Mn4H7 [P2_1/m, #11] (temperature: 300, grain: 20) was studied in r2SCAN+rVV10, where its relative weight of four-phonon processes in the scattering of heat-conducting phonons at 300 K (r2SCAN Boltzmann transport) equals 11.0 % and its phonon mean-free-path at a normalised accumulated thermal conductivity of 0.5 at 300 K (Peierls–Boltzmann equation, r²SCAN) equals 33.8 nm.

Within r2SCAN+rVV10, stannum indium sulfide (In4SnS8) [R3m, #160] is found to have an atomic volume of 23.4 Å3/atom.

PbSnS2 [P2_1/m, #11] (temperature: 600, bands: hse06, carriers: holes, doping: 19) was studied in AMSET without the carriers' screening of phonons (r2SCAN's bands fitted to HSE06's, with spin-orbit coupling), where its AMSET-calculated hole mobility μ_h at 600 K equals 18 cm²/(V s), its second-best-axis μ_p at 600 K computed with AMSET equals 18 cm²/(V s), its fraction of hole scattering due to polar phonons in the pure crystal at 600 K equals 88 %, its hole POP scattering rate at 600 K (undoped crystal) equals 152.4 per ps, its AMSET-calculated mobility at 600 K for a hole concentration of 10¹⁹ cm⁻³ equals 17 cm²/(V s) and its p-type conductivity at p = 10¹⁹ cm⁻³ and 600 K (AMSET) equals 27 S/cm.

Within HSE06 hybrid DFT, CdAl4Sb4S [R3m] is found to have a calculated minimum vertical gap between the valence and conduction bands of 1.35 eV.

corundum-type indium oxide [R-3c, #167] was studied in r2SCAN meta-GGA, where its bulk elastic modulus equals 176 GPa. Measurements on it find a bulk modulus of 215.1 GPa (hexagonal).

cubic lanthanum oxide [Ia-3, #206] was studied in the Bethe-Salpeter equation for an X-ray absorption spectrum (on r2SCAN's bands), where its BSE absorption cross-section at the first O K-edge peak equals 1.76 Mb.

Within r2SCAN meta-GGA, Pd6S [P2_1/c, #14] is found to have an atomic volume of 15.2 Å3/atom.

Zn3BeO4 [I-42m, #121] was studied in Boltzmann equation in r2SCAN, where its r2SCAN BTE coherent share of κ_lat at 300 K equals 0.89 %, its κ_L anisotropy (max/min) at 300 K from the r²SCAN phonon BTE equals 1.10, its 300 K lattice thermal conductivity (LTC) in the lowest-κ direction from r2SCAN Boltzmann transport calculations equals 21.62 W/mK, its ⟨Γ/ω⟩ (phonon BTE, r2SCAN, 300 K) equals 0.90 % and its average lattice thermal conductivity at 300 K (r2SCAN) equals 22.99 W/mK.

NbI2Br2 [Immm, #71] was studied in r2SCAN's bands fitted to HSE06's (with spin-orbit coupling), where its HSE06 band gap of the underlying bands, including spin–orbit coupling equals 1.53 eV.

Within r2SCAN, for the best-conducting or the mean polarisation, ScZr3N [Pm-3m] (remark: above a zero of ε1 at 1.81 eV that is too damped to count) is found to have a lowest plasmon energy (best-conducting or mean polarization) of 6.83 eV.

Within Meep, on r2SCAN+rVV10, ZrSb [P213] is found to have a photomask dense-line image contrast of 92.4 % and a best focus (BF) difference between two pitches on the photomask of 9.4 nm.

thorite (thorium silicate) was studied in BSE on r2SCAN, where its O K-edge XLD equals 0.861 Mb and its E_CBM − E_peak for the first O K-edge XANES peak (BSE) equals 1.4 eV.

La3IrO7 [Cmcm, #63] was studied in r2SCAN meta-GGA, where its atomic volume equals 14.5 Å3/atom.

Ti2W [P-3m1, #164] was studied in r2SCAN meta-GGA, where its theoretical density equals 9.47 g/cm³, its formation energy ΔE_cp relative to the most competing phases equals 46 meV/atom, its E_coh equals 5.77 eV/atom and its density of states at the Fermi level equals 1.02 per eV per atom.

Nb3Mo3AlSn [R3, #146] was studied in r2SCAN meta-GGA, where its bulk elastic modulus equals 199 GPa.

Within r2SCAN+D4, LuSbS3 [P2_1/m, #11] is found to have a bulk elastic modulus of 33 GPa.

Within r2SCAN meta-GGA, the (10-1) Na6ScTa3Si6O24 surface [P1, #1] (remark: may be polar) is found to have a surface energy γ of 1.44 J m⁻².

zircon-type yttrium chromate(V) was studied in r2SCANh, where its magnetic moment per atom equals 0.00 μ_B/atom.

Within r2SCAN meta-GGA, YbPb [P4/mmm, #123] is found to have a bulk elastic modulus of 46 GPa.

Within linear response in r2SCAN, CaPd5 [P6/mmm, #191] is found to have an EPC constant λ (r2SCAN, SOC-corrected where applicable) of 0.44.

La2MgFeO6 [C2/m, #12] was studied in r2SCAN meta-GGA, where its bulk elastic modulus equals 151 GPa.

Within r2SCAN meta-GGA, Ba2NF [R-3m, #166] (temperature: 300, carriers: electrons, doping: 19) is found to have a μ_e (AMSET, 300 K, second-best axis) of 18 cm²/(V s), a POP share of the total electron scattering rate at 300 K (pure crystal) of 99 %, a 1/τ_POP (electrons, pure crystal, 300 K) of 164.1 per ps, an electron mobility at n = 10¹⁹ cm⁻³ and 300 K (AMSET) of 45 cm²/(V s), an electrical conductivity at an electron concentration of 10¹⁹ cm⁻³ and 300 K (AMSET) of 72 S/cm and a maximum n-type power factor along the best axis at 300 K (AMSET) of 19.6 μW/(cm K²).

Within r2SCAN meta-GGA, BiTiNbO6 [P1] is found to have a magnetic moment per atom of 0.00 μ_B/atom.

Within Boltzmann equation in PET-OMat, on a structure that the potential relaxed and DFT didn't, Sm2C3N6 [R-3c, #167] (temperature: 300) is found to have a MLIP-BTE fraction of phonon thermal conductivity arising from intermode tunneling at 300 K of 14.66 %, a τ_4ph⁻¹/τ_tot⁻¹ for heat-carrying phonons at T = 300 K (machine-learned potential, Boltzmann equation) of 30.3 %, a Λ at κ_cum/κ_L = 0.5 (MLP-based phonon BTE, 300 K) of 19.7 nm, a lattice thermal conductivity along the a axis at 300 K from the Boltzmann transport equation with a machine learning interatomic potential of 2.11 W/mK, a b-axis lattice thermal conductivity at 300 K (machine-learned interatomic potential, phonon BTE) of 2.11 W/mK and a lattice thermal conductivity κ_L in the c direction at 300 K from the phonon BTE with a machine learning interatomic potential of 2.57 W/mK.

Within rev-vdW-DF2, PdTeSe [P3m1, #156] is found to have a theoretical density of 7.82 g/cm³, a formation energy ΔE_cp relative to the most competing phases of -7 meV/atom and a density of states at the Fermi level of 0.47 per eV per atom.

LaGaSe2 [R-3m] (temperature: 600, bands: hse06, carriers: holes, doping: 19) was studied in AMSET without the carriers' screening of phonons (r2SCAN's bands fitted to HSE06's, with spin-orbit coupling), where its Seebeck coefficient calculated with AMSET at 600 K and a hole concentration of 10¹⁹ cm⁻³ equals 229 uV/K, its maximum p-type power factor at 600 K from AMSET equals 2.2 μW/(cm K²), its peak thermoelectric power factor (PF) for holes along the most favorable axis calculated with AMSET at 600 K equals 2.3 μW/(cm K²), its ratio of the maximum p-type power factor along the best axis to the worst-axis power factor at the same carrier concentration (AMSET, 600 K) equals 1.1 and its maximum p-type thermoelectric figure of merit at 600 K (assumed κ_L) equals 0.11.

CsAcNb2O7 [P4/mmm] was studied in HSE06 hybrid DFT, where its calculated minimum vertical gap between the valence and conduction bands equals 3.37 eV, its theoretical density equals 6.21 g/cm³ and its formation energy ΔE_cp relative to the most competing phases equals -3 meV/atom.

ilmenite-type magnesium metagermanate [R-3, #148] was studied in r2SCAN meta-GGA, where its static relative permittivity equals 10.2. As measured, MgGeO3 (Pbca) has a static permittivity of 6.8 (polycrystal, microwave dielectric measurement).

Within HSE06 hybrid DFT, delta-ammonium bromide is found to have a calculated VBM–CBM gap of 5.44 eV.

K2MgGeTe4 [I-42m, #121] was studied in HSE06 hybrid DFT, where its calculated minimum vertical gap between the valence and conduction bands equals 1.56 eV, its theoretical density equals 4.20 g/cm³ and its formation energy ΔE_cp relative to the most competing phases equals -9 meV/atom.

Ti8C4N [R-3m, #166] was studied in r2SCAN, for the best-conducting or the mean polarisation (remark: above a zero of ε1 at 1.28 eV that is too damped to count), where its lowest plasmon energy (best-conducting or mean polarization) equals 18.36 eV.

Within AMSET (on r2SCAN's bands), strontium metasilicate (SrSiO3) [P-1, #2] is found to have an electron mobility in the photodiode of 22.3 cm²/(V s) and a hole mobility in the photodiode of 1.2 cm²/(V s).